First-principles data

With DFT-PBE, we obtain for Y2STe2 (P-6m2, no. 187) a lattice parameter a of 4.479 Å, a c-axis lattice parameter of 9.837 Å, a density ρ of 4.519 g cm⁻³ and a mean nearest-neighbour distance of 2.911 Å. With DFT-PBE, we obtain for Pb2SnTiO6 (P4mm, no. 99) (ε_[110] = -1.2%, uniaxial) a lattice parameter a of 5.632 Å, a c-axis lattice parameter of 4.377 Å, a density ρ of 8.096 g cm⁻³, a mean nearest-neighbour distance of 2.059 Å, a shortest Pb–X distance (X in the first shell) of 2.542 Å and a longest center-to-vertex distance in the Pb coordination polyhedron of 2.881 Å. Calculations on Na3PAs2Br2 (Fmm2, no. 42) with DFT-PBEsol yield a lattice parameter a of 8.206 Å, a unit cell dimension b of 12.73 Å, a c-axis lattice parameter of 8.706 Å, a density ρ of 2.992 g cm⁻³ and a mean nearest-neighbour distance of 2.631 Å. Calculations on Be4TeO7 (F-43m) (at 6 GPa) with DFT-PBEsol yield a lattice parameter a of 7.531 Å, a density ρ of 4.287 g cm⁻³, a mean nearest-neighbour distance of 1.638 Å, a shortest Te–X distance (X in the first shell) of 1.917 Å, a longest center-to-vertex distance in the Te coordination polyhedron of 1.917 Å and a relative volume change of -2.894 %. When Be4TeO7 (F-43m) at ambient pressure is measured, a = 7.577 Å (diffraction). When Be4TeO7 (cubic, F-43m) at ambient pressure is measured, the density is 4.2 g/cm³ (powder, measured density). With DFT (r2SCAN), we obtain for Ni2PdIn3 (Cmmm, no. 65) a lattice parameter a of 5.412 Å, a unit cell dimension b of 9.217 Å, a c-axis lattice parameter of 4.379 Å, a density ρ of 8.639 g cm⁻³, a mean nearest-neighbour distance of 2.659 Å and a shortest Pd–X distance (X in the first shell) of 2.672 Å. Calculations on In3PAs2 (P3m1, no. 156) with DFT-PBE yield a lattice parameter a of 4.311 Å, a c-axis lattice parameter of 10.57 Å, a density ρ of 5.128 g cm⁻³, a mean nearest-neighbour distance of 2.623 Å, a shortest P–X distance (X in the first shell) of 2.581 Å and a longest center-to-vertex distance in the P coordination polyhedron of 2.617 Å. Calculations on ZrTi3O8 (Cm, no. 8) ((100) in-plane biaxial strain of -3%) with DFT-PBE yield a lattice parameter a of 12.86 Å, a unit cell dimension b of 3.712 Å, a c-axis lattice parameter of 6.531 Å, a density ρ of 4.011 g cm⁻³, a mean nearest-neighbour distance of 1.872 Å and a shortest O–X distance (X in the first shell) of 1.742 Å. Calculations on Pd2SeTe (P-6m2, no. 187) ((11-20) in-plane biaxial strain of -1%) with DFT-PBE yield a lattice parameter a of 4.046 Å, a c-axis lattice parameter of 5.668 Å, a density ρ of 8.562 g cm⁻³, a mean nearest-neighbour distance of 2.715 Å, a shortest Pd–X distance (X in the first shell) of 2.707 Å and a longest center-to-vertex distance in the Pd coordination polyhedron of 2.875 Å. Calculations on Ag (silver) (under 4.5 GPa) with DFT-PBEsol yield a lattice parameter a of 4.005 Å, a density ρ of 11.15 g cm⁻³, a mean nearest-neighbour distance of 2.832 Å, a shortest Ag–X distance (X in the first shell) of 2.832 Å, a longest center-to-vertex distance in the Ag coordination polyhedron of 2.832 Å and a relative volume change of -3.381 %. Experimentally, Ag (Fm-3m) at ambient pressure has a density of 10.5 g/cm³ (bulk). Experimentally, Ag (fcc, Fm-3m) has a = 4.09 Å (in calcined multiphase oxide composite powder, XRD Rietveld refinement). With DFT-PBE, we obtain for Sn2Si3Ge5 (R3m) (-1.5% uniaxial strain along [0001]) a lattice parameter a of 4.148 Å, a c-axis lattice parameter of 50.00 Å, a density ρ of 4.580 g cm⁻³, a mean nearest-neighbour distance of 2.463 Å, a shortest Sn–X distance (X in the first shell) of 2.592 Å and a longest center-to-vertex distance in the Sn coordination polyhedron of 2.656 Å. With DFT (r2SCAN), we obtain for Zr2MoRu3Si3 (Amm2, no. 38) a lattice parameter a of 3.721 Å, a unit cell dimension b of 10.98 Å, a c-axis lattice parameter of 6.697 Å, a density ρ of 8.082 g cm⁻³, a mean nearest-neighbour distance of 2.528 Å and a shortest Si–X distance (X in the first shell) of 2.392 Å. With PBE+D3(BJ), we obtain for Ti2SiTe6 (C2/m) a lattice parameter a of 20.14 Å, a unit cell dimension b of 3.627 Å, a c-axis lattice parameter of 6.311 Å, a density ρ of 6.410 g cm⁻³, a mean nearest-neighbour distance of 2.721 Å and an interaxial angle β in the conventional cell of 91.86 degrees. Calculations on Al5InN6 (P31m) (-1.5% biaxial strain in the (0001) plane) with DFT-PBE yield a lattice parameter a of 5.459 Å, a c-axis lattice parameter of 5.189 Å, a density ρ of 4.139 g cm⁻³, a mean nearest-neighbour distance of 1.908 Å, a shortest Al–X distance (X in the first shell) of 1.862 Å and a longest center-to-vertex distance in the Al coordination polyhedron of 1.923 Å. Calculations on TaMoS2Te2 (P3m1) (+0.8% biaxial strain in the (0001) plane) with PBE+D3(BJ) yield a lattice parameter a of 3.417 Å, a c-axis lattice parameter of 12.69 Å, a density ρ of 7.714 g cm⁻³, a mean nearest-neighbour distance of 2.550 Å, a shortest Mo–X distance (X in the first shell) of 2.436 Å and a longest center-to-vertex distance in the Mo coordination polyhedron of 2.724 Å. With DFT (r2SCAN), we obtain for Ta6NbC7 (Immm, no. 71) a lattice parameter a of 3.154 Å, a unit cell dimension b of 4.469 Å, a c-axis lattice parameter of 22.10 Å, a density ρ of 13.46 g cm⁻³ and a mean nearest-neighbour distance of 2.226 Å. With DFT (LDA), we obtain for CrMnTe2 (Pnnm, no. 58) ((001) in-plane biaxial strain of +1.5%) a lattice parameter a of 5.990 Å, a unit cell dimension b of 6.771 Å, a c-axis lattice parameter of 3.801 Å, a density ρ of 7.801 g cm⁻³, a mean nearest-neighbour distance of 2.675 Å and a shortest Te–X distance (X in the first shell) of 2.673 Å. With DFT (r2SCAN), we obtain for Hg2Cd2S3Se (P3m1, no. 156) ((11-20) in-plane biaxial strain of -1%) a lattice parameter a of 4.206 Å, a c-axis lattice parameter of 13.65 Å, a density ρ of 6.291 g cm⁻³, a mean nearest-neighbour distance of 2.566 Å, a shortest S–X distance (X in the first shell) of 2.550 Å and a longest center-to-vertex distance in the S coordination polyhedron of 2.576 Å. With DFT-PBEsol, we obtain for In2GaAlO6 (R3, no. 146) (ε_[11-20] = +3%, uniaxial) a lattice parameter a of 5.207 Å, a c-axis lattice parameter of 13.50 Å, a density ρ of 6.510 g cm⁻³, a mean nearest-neighbour distance of 1.962 Å, a shortest O–X distance (X in the first shell) of 1.888 Å and a longest center-to-vertex distance in the O coordination polyhedron of 2.305 Å. With DFT (r2SCAN), we obtain for GeSiO4 (P321) (at 9 GPa) a lattice parameter a of 4.758 Å, a c-axis lattice parameter of 8.793 Å, a density ρ of 3.174 g cm⁻³, a mean nearest-neighbour distance of 1.640 Å, a shortest Ge–X distance (X in the first shell) of 1.689 Å and a longest center-to-vertex distance in the Ge coordination polyhedron of 1.724 Å. With DFT (LDA), we obtain for Sn2HfGeSi2N8 (Pm, no. 6) ((001) in-plane biaxial strain of -0.8%) a lattice parameter a of 8.092 Å, a unit cell dimension b of 3.125 Å, a c-axis lattice parameter of 8.235 Å, a density ρ of 5.904 g cm⁻³, a mean nearest-neighbour distance of 1.824 Å and a shortest Ge–X distance (X in the first shell) of 1.804 Å. Calculations on Ru5Ni2Pt (Pm) (at 6 GPa) with DFT-PBEsol yield a lattice parameter a of 4.564 Å, a unit cell dimension b of 4.196 Å, a c-axis lattice parameter of 5.278 Å, a density ρ of 13.44 g cm⁻³ and a mean nearest-neighbour distance of 2.560 Å. Calculations on VMoC2 (R-3m) with DFT-PBEsol yield a lattice parameter a of 2.988 Å, a c-axis lattice parameter of 14.70 Å, a density ρ of 7.494 g cm⁻³ and a mean nearest-neighbour distance of 2.098 Å. Calculations on HoCrO3 (holmium chromite) (Pnma, no. 62) with PBE+U yield a lattice parameter a of 5.591 Å, a unit cell dimension b of 7.631 Å and a c-axis lattice parameter of 5.283 Å. In the lab, it shows a = 5.507, b = 7.52, c = 5.232 Å (powder, X-ray diffraction, on the paper's own axes). With PBE+D3(BJ), we obtain for VSnSe2S2 (P3m1, no. 156) (ε_[1-100] = -4.5%, uniaxial) a lattice parameter a of 3.452 Å, a c-axis lattice parameter of 11.69 Å, a density ρ of 5.234 g cm⁻³, a mean nearest-neighbour distance of 2.483 Å, a shortest V–X distance (X in the first shell) of 2.352 Å and a longest center-to-vertex distance in the V coordination polyhedron of 2.570 Å. With DFT-PBEsol, we obtain for Cd2ZnTe3 (I-4m2, no. 119) a lattice parameter a of 4.481 Å, a c-axis lattice parameter of 19.15 Å, a density ρ of 5.814 g cm⁻³ and a mean nearest-neighbour distance of 2.727 Å. With DFT-PBE, we obtain for Cd4HgS2Te3 (Cm, no. 8) a lattice parameter a of 14.92 Å, a unit cell dimension b of 4.503 Å, a c-axis lattice parameter of 11.00 Å, a density ρ of 5.695 g cm⁻³, a mean nearest-neighbour distance of 2.662 Å and an interaxial angle β in the conventional cell of 120.0 degrees. With DFT-PBE, we obtain for CoNi2Cu3 (Pmmm, no. 47) (ε_[010] = -2%, uniaxial) a lattice parameter a of 2.548 Å, a unit cell dimension b of 3.463 Å, a c-axis lattice parameter of 7.727 Å, a density ρ of 8.936 g cm⁻³, a mean nearest-neighbour distance of 2.493 Å and a shortest Cu–X distance (X in the first shell) of 2.521 Å. Calculations on HfSnSi2O8 (I-4m2) (-1.2% biaxial strain in the (001) plane) with DFT-PBE yield a lattice parameter a of 6.529 Å, a c-axis lattice parameter of 6.103 Å, a density ρ of 6.145 g cm⁻³, a mean nearest-neighbour distance of 1.716 Å, a shortest Si–X distance (X in the first shell) of 1.637 Å and a longest center-to-vertex distance in the Si coordination polyhedron of 1.643 Å. With DFT-PBE, we obtain for GaAlO3 (Cm, no. 8) ((100) in-plane biaxial strain of -1%) a lattice parameter a of 12.30 Å, a unit cell dimension b of 2.981 Å, a c-axis lattice parameter of 5.735 Å, a density ρ of 4.699 g cm⁻³, a mean nearest-neighbour distance of 1.838 Å and a shortest O–X distance (X in the first shell) of 1.785 Å. Calculations on Mg2Cd2S3Se (Cmmm) (+1% biaxial strain in the (010) plane) with DFT-PBE yield a lattice parameter a of 7.777 Å, a unit cell dimension b of 10.83 Å, a c-axis lattice parameter of 3.886 Å, a density ρ of 4.551 g cm⁻³, a mean nearest-neighbour distance of 2.700 Å and a shortest Cd–X distance (X in the first shell) of 2.676 Å. With PBE+U, we obtain for Ag3NiO3 (P42/mnm) a lattice parameter a of 9.070 Å and a c-axis lattice parameter of 4.390 Å. Calculations on WMo (R-3m, no. 166) with DFT-PBEsol yield a lattice parameter a of 2.969 Å, a c-axis lattice parameter of 12.49 Å, a density ρ of 14.62 g cm⁻³, a mean nearest-neighbour distance of 2.696 Å, a shortest W–X distance (X in the first shell) of 2.696 Å and a longest center-to-vertex distance in the W coordination polyhedron of 2.969 Å.